DFT results

Formula & Symmetry & System & Theory & Result & experimental value \\
\hline
Th2Cu intermetallic & #140 & - & DFT (r2SCAN) & lattice constant a 7.316 angstrom; length of lattice vector c 5.710 angstrom; D_calc 11.47 g cm⁻³; mean nearest-neighbor separation 3.015 angstrom; smallest interatomic separation 2.855 angstrom & a = 7.28, c = 5.75 Å (C16) \\
ordered W0.6Mo0.4 & #12 & - & DFT (r2SCAN) & lattice constant a 10.01 angstrom; lattice parameter b 3.165 angstrom; length of lattice vector c 7.079 angstrom; D_calc 15.57 g cm⁻³; mean nearest-neighbor separation 2.739 angstrom; β angle of the conventional unit cell 135.0 ° & - \\
ordered Al0.75In0.25 & #139 & - & DFT (PBEsol) & lattice constant a 4.252 angstrom; length of lattice vector c 8.232 angstrom & - \\
ordered Ge0.375Si0.625 & #160 & P substituting for Si (PSi) (site 2 of 5), 1 of 20 replaced & DFT (PBEsol) & lattice constant a 3.901 angstrom; length of lattice vector c 37.92 angstrom; average nearest-neighbor distance at the 4-coordinate dopant site 2.378 angstrom; relative change in mean atomic volume -0.681 % & - \\
ordered TiSi0.75Ge0.25 & #69 & Al substituting for Si (AlSi) (next to 4 Si and 8 Ti), Al doping level: 16.7% & DFT (r2SCAN) & lattice constant a 7.423 angstrom; lattice parameter b 7.649 angstrom; length of lattice vector c 8.428 angstrom; average nearest-neighbor distance at the 12-coordinate dopant site 2.775 angstrom; relative change in mean atomic volume 0.741 % & - \\
YAlO3 (yttrium aluminum oxide) & #74 & - & DFT (r2SCAN) & lattice constant a 5.202 angstrom; lattice parameter b 7.412 angstrom; length of lattice vector c 5.243 angstrom & - \\
In2Ga2Se3Te & #156 & (0001) biaxial strain ε∥ = -3%, ordered-cell indexing & PBE+D3(BJ) & lattice constant a 3.849 angstrom; length of lattice vector c 16.79 angstrom & - \\
matlockite-type SrFCl & #129 & Se substituting for Cl (SeCl), 1 of 8 replaced & DFT (r2SCAN) & lattice constant a 4.140 angstrom; length of lattice vector c 7.065 angstrom; average nearest-neighbor distance at the 13-coordinate dopant site 3.310 angstrom; relative change in mean atomic volume 1.822 % & - \\
W2MoSi6 (tungsten molybdenum silicide) & #12 & - & DFT (PBE) & lattice constant a 8.504 angstrom; lattice parameter b 3.225 angstrom; length of lattice vector c 9.678 angstrom & - \\
Cu2TlTe2 & I4/mmm & Ag substituting for Cu, 1 in 10 & DFT (r2SCAN) & lattice constant a 4.040 angstrom; length of lattice vector c 15.54 angstrom; average nearest-neighbor distance at the 8-coordinate dopant site 2.831 angstrom; relative change in mean atomic volume 1.544 % & - \\
Cu2HgI4 (copper mercury iodide) & #111 & - & DFT (PBE) & lattice constant a 6.165 angstrom; length of lattice vector c 6.453 angstrom; D_calc 5.655 g cm⁻³; mean nearest-neighbor separation 2.674 angstrom; mean separation ⟨d⟩ between copper and its 4 closest neighbors 2.638 angstrom & a = 6.08, c = 6.135 Å (diffraction); Cu2HgI4 (α, tetragonal): density = 6.116 g/cm³ \\
zinc-blende Si0.5Ge0.5 & - & - & DFT (PBEsol) & lattice constant a 5.537 angstrom; D_calc 3.941 g cm⁻³; mean nearest-neighbor separation 2.397 angstrom; mean separation ⟨d⟩ between germanium and its 4 closest neighbors 2.397 angstrom & - \\
LaTe & I4/mmm & - & DFT (r2SCAN) & lattice constant a 4.592 angstrom; length of lattice vector c 6.493 angstrom; D_calc 6.463 g cm⁻³; mean nearest-neighbor separation 3.247 angstrom; mean separation ⟨d⟩ between tellurium and its 6 closest neighbors 3.247 angstrom & LaTe (cubic, Fm-3m): density = 6.68 g/cm³ (theoretical density) \\
TiTaC2 (titanium tantalum carbide) & #166 & Zr substituting for Ti (ZrTi), 1 of 7 replaced & DFT (PBEsol) & lattice constant a 3.115 angstrom; length of lattice vector c 15.24 angstrom; average nearest-neighbor distance at the 6-coordinate dopant site 2.247 angstrom; relative change in mean atomic volume 1.958 % & - \\
MoPt2-type VPt2 & - & - & DFT (PBEsol) & lattice constant a 2.708 angstrom; lattice parameter b 3.776 angstrom; length of lattice vector c 8.293 angstrom; D_calc 17.28 g cm⁻³; mean nearest-neighbor separation 2.670 angstrom; smallest interatomic separation 2.666 angstrom & a = 2.73, b = 3.8, c = 8.323 Å (diffraction, on the paper's own axes) \\
ordered Sn0.5Si0.5P & - & 2D form & DFT (PBEsol) & lattice constant a 3.678 angstrom; lattice parameter b 11.02 angstrom; mean nearest-neighbor separation 2.369 angstrom; thickness between the outermost atoms 5.206 angstrom; mean separation ⟨d⟩ between tin and its 4 closest neighbors 2.540 angstrom & - \\